DFT results

Within EAM (force field), Ta2PtAl3 [P63/mmc] (remark: doubtful: it relaxed to a cell whose proportions differ from the given one's by over 8%) is found to have a C$_{44}$ of 21.72 GPa, a ν$_{H}$ of 0.403, a longitudinal wave velocity of the polycrystalline aggregate of 4.041 km s⁻¹, a S-wave velocity of the polycrystalline material of 1.627 km s⁻¹ and an elastic-constant Debye temperature T$_{D}$ of 214.0 K. Within r²SCAN+D3(BJ)-ATM, neutral gold on the gallium site in hexagonal ScAuGa [P6$_{3}$/mmc] (36-atom supercell, referenced to the pure elements) (remark: doubtful) is found to have a formation enthalpy of 0.21 eV. YIr2GaSi [P4/nmm] was studied in vdW-DF, where its density of states within about 0.4 eV of the Fermi energy equals 0.513 states/eV per atom. Within PBEsol, bromine replacing selenium in monoclinic Hg$_{2}$Zn$_{2}$S$_{3}$Se [Cm] (substituted fraction x = 1/4) is found to have an energy of substitution of 0.52 eV. In experiments on NaAlAsO4F (C2/c), the volume is 10.93 Å³/atom (diffraction). Within PBEsol, durangite (NaAlAsO$_{4}$F) is found to have a volume per atom of 11.3 Å³ per atom. trigonal Rh$_{7}$Co$_{2}$ [P$\bar{3}$1m] was studied in PBEsol (remark: not the ground state), where its C$_{13}$ equals 133.5 GPa, its C$_{33}$ equals 510.5 GPa, its C$_{44}$ equals 134.7 GPa, its maximum local spin moment equals 1.611 Bohr magnetons, its ν$_{H}$ equals 0.261 and its longitudinal wave velocity of the polycrystalline aggregate equals 6.281 km s⁻¹. Experimentally, undoped Bi2Se3 (tetradymite, R-3m) has a band gap of 0.27 eV (298 K). Within r²SCAN+D3(BJ)-ATM, sulfur replacing selenium (6-fold site) in paraguanajuatite (Bi$_{2}$Se$_{3}$) (substituted fraction x = 1/21) is found to have a calculated max. energy gap near E$_{F}$ of 0.670 eV and a calculated energy gap between occupied and unoccupied states of 0.670 eV. The (100) surface of IrF4 [Fdd2] (11.7 Å film) was studied in PBEsol, where its electron affinity (EA) equals 7.25 eV. Within WC, the (110) surface of Na2LiRhH6 [Fm-3m] (10.2 Å film) (remark: doubtful: it includes the strain energy of another functional's geometry) is found to have a specific surface energy of 0.63 J/m^2. The (11-20) surface of IrCo3Ni2 [P3m1] (3.8 Å film) was studied in PBEsol+SOC, where its calculated bandgap energy equals 0.00 eV. Neutral thallium on the bismuth site in monoclinic ScTl$_{2}$BiSe$_{4}$ [P2/m] (32-atom supercell, referenced to the pure elements) was studied in LDA (remark: doubtful: it includes the strain energy of another functional's geometry), where its formation enthalpy equals 0.97 eV. Within HSE06, a neutral Si vacancy in Tl2MnSiSe4 [I-42m] (32-atom cell) (remark: not the ground state; doubtful) is found to have a calculated max. energy gap near E$_{F}$ of 0.348 eV. The (100) surface of Si2GeSn [Ama2] (10.0 Å film, hydrogen-capped) was studied in TPSS, where its valence band maximum below the vacuum level equals 4.51 eV. Within HSE06, ThCoSb [F-43m] is found to have a calculated max. energy gap near E$_{F}$ of 1.168 eV and a calculated energy gap between occupied and unoccupied states of 1.168 eV. A neutral missing gallium atom (site 1 of 2) in rhombohedral Ga$_{2}$AlB$_{2}$As$_{5}$ [R3m] (30-atom supercell, referenced to the pure elements) was studied in r²SCAN+D3(BJ) (remark: doubtful: it includes the strain energy of another functional's geometry), where its formation enthalpy equals 2.53 eV. Within r²SCAN+SOC, the (001) surface of tetragonal Zr$_{4}$TaN$_{4}$ [I4/m] (6.9 Å thin film) is found to have a density of states within about 0.2 eV of the Fermi energy of 0.465 states/eV per atom.